At the PET-OMAD-S (machine-learned potential) level, vanadium molybdenum oxide (V2MoO8) (space group C2/m) shows a volume of 12.4 Å³ per atom. When V2MoO8 (Cmm2) is measured, the volume is 13.18 Å³/atom (diffraction).
According to DFT (PBEsol), RbNa2TcO4 (space group I-4) (remark: doubtful: two programs disagree under PBEsol) has a formation energy of -1.57 eV per atom.
At the DFT (PBEsol) level, potassium barium phosphide (KBaP) (space group F-43m) (+2.4% equibiaxial strain in (110), other strain components zero) (remark: doubtful) shows a hole mass (harmonic mean over directions) of 1.322 m_e.
At the DFT (PBEsol) level, NaInSnF6 (space group P312) shows a shear modulus (Hill average) of 8.06 GPa, a Young's modulus (Hill average) of 21.67 GPa, an elastic constant C11 of 44.06 GPa, an elastic constant C12 of 27.86 GPa and an elastic constant C13 of 16.97 GPa.